Calculations on NaMnCdGe$_{2}$ (P2$_{1}$/m, no. 11) with DFT-r2SCAN yield an enthalpy of formation of -0.08 eV per atom. With DFT-r2SCAN, we obtain for CaSc$_{4}$P$_{4}$ (I4/mmm, no. 139) an enthalpy of formation of -1.49 eV per atom. Calculations on Sc2Sb (P4/nmm) with DFT-r2SCAN yield an enthalpy of formation of -0.90 eV per atom. With DFT-PBEsol, we obtain for TlTaS$_{2}$ (P6$_{3}$/mmc, no. 194) an enthalpy of formation of -0.94 eV per atom. With DFT-r2SCAN, we obtain for ZrAl$_{4}$C$_{4}$ (P-3m1, no. 164) an enthalpy of formation of -0.39 eV per atom. Calculations on Li$_{2}$AlBS$_{4}$ (I-4, no. 82) with r2SCANh yield an enthalpy of formation of -1.20 eV per atom. Calculations on bismuth selenide (Bi$_{2}$Se$_{3}$) (R-3c, no. 167) with DFT-r2SCAN yield an enthalpy of formation of -0.37 eV per atom. Experiment gives Bi2Se3 (R-3m) a formation enthalpy of -139.95 kJ/mol, or -0.2901 eV/atom. Calculations on potassium tantalate (KTaO$_{3}$) (Pm-3m, no. 221) with DFT-r2SCAN yield an enthalpy of formation of -2.93 eV per atom. As measured, it has a formation enthalpy of -1408 kJ/mol, or -2.919 eV/atom (perovskite, powder, calorimetry). Calculations on HfBeZn (P-6m2, no. 187) with DFT-r2SCAN yield an enthalpy of formation of -0.23 eV per atom. Calculations on CsBi$_{2}$F$_{7}$ (Cmm2, no. 35) with DFT-r2SCAN yield an enthalpy of formation of -2.70 eV per atom. Calculations on ZrTeSe (P3m1, no. 156) with optB86b-vdW yield an enthalpy of formation of -1.13 eV per atom. Calculations on Zr$_{3}$TeSe (I4mm, no. 107) with DFT-r2SCAN yield an enthalpy of formation of -1.02 eV per atom. With DFT-r2SCAN, we obtain for CsPdH$_{3}$ (P6$_{3}$/mmc, no. 194) an enthalpy of formation of -0.24 eV per atom. Calculations on rubidium tetrafluorobromate (RbBrF$_{4}$) (I4/mcm, no. 140) with r2SCAN+rVV10 yield an enthalpy of formation of -1.77 eV per atom. Calculations on CuAu$_{5}$ (P-62m, no. 189) with DFT-r2SCAN yield an enthalpy of formation of 0.01 eV per atom. Calculations on CdGa$_{2}$Ge$_{2}$Te$_{2}$Br$_{2}$ (P-3m1, no. 164) with r2SCAN+D4 yield an enthalpy of formation of -0.54 eV per atom. With DFT-r2SCAN, we obtain for Co$_{3}$Cu$_{2}$Be$_{2}$Ga$_{2}$ (I4/mmm, no. 139) an enthalpy of formation of -0.15 eV per atom. With DFT-PBEsol, we obtain for LiHg$_{2}$InTe$_{4}$ (I-42m, no. 121) an enthalpy of formation of -0.36 eV per atom. Calculations on Y$_{3}$H$_{4}$O$_{2}$ (I4/mmm, no. 139) with DFT-PBE yield an enthalpy of formation of -1.69 eV per atom. Calculations on silver tetrabromomercurate (Ag$_{2}$HgBr$_{4}$) (P-42m, no. 111) with DFT-r2SCAN yield an enthalpy of formation of -0.47 eV per atom. With DFT-r2SCAN, we obtain for lithium telluride (Li$_{2}$Te) (Fd-3m, no. 227) an enthalpy of formation of -0.89 eV per atom. In the lab, Li2Te (Fm-3m) shows a formation enthalpy of -85 kcal/mol (298 K). Calculations on BaYAgS$_{3}$ (Cmcm, no. 63) with DFT-r2SCAN yield an enthalpy of formation of -1.91 eV per atom. With rev-vdW-DF2, we obtain for AsSeI (Pnma, no. 62) an enthalpy of formation of -0.17 eV per atom. Calculations on ordered Hf$_{0.5}$Ti$_{0.5}$Ru (R-3m, no. 166) with DFT-r2SCAN yield an enthalpy of formation of -0.82 eV per atom. With r2SCAN+U, we obtain for Li$_{2}$GaVO$_{4}$ (I-4m2, no. 119) an enthalpy of formation of -2.33 eV per atom. Calculations on RbLiSnO2 (C2/m) with vdW-DF-cx yield an enthalpy of formation of -1.59 eV per atom. Calculations on Rb$_{2}$TlPb$_{3}$F$_{9}$ (Amm2, no. 38) with DFT-r2SCAN yield an enthalpy of formation of -2.50 eV per atom. Calculations on SnP$_{2}$Se$_{6}$ (Fdd2, no. 43) with r2SCAN+rVV10 yield an enthalpy of formation of -0.20 eV per atom. With r2SCAN+rVV10, we obtain for Cu$_{2}$Au$_{7}$HgAlO$_{2}$ (P3m1, no. 156) an enthalpy of formation of -0.67 eV per atom. Calculations on RbSeO$_{2}$F (P3$_{1}$, no. 144) with DFT-r2SCAN yield an enthalpy of formation of -1.66 eV per atom. With DFT-r2SCAN, we obtain for CaHgOBr$_{2}$ (P2$_{1}$/m, no. 11) an enthalpy of formation of -1.66 eV per atom. With rev-vdW-DF2, we obtain for TlIrCl$_{6}$ (R-3, no. 148) an enthalpy of formation of -0.70 eV per atom.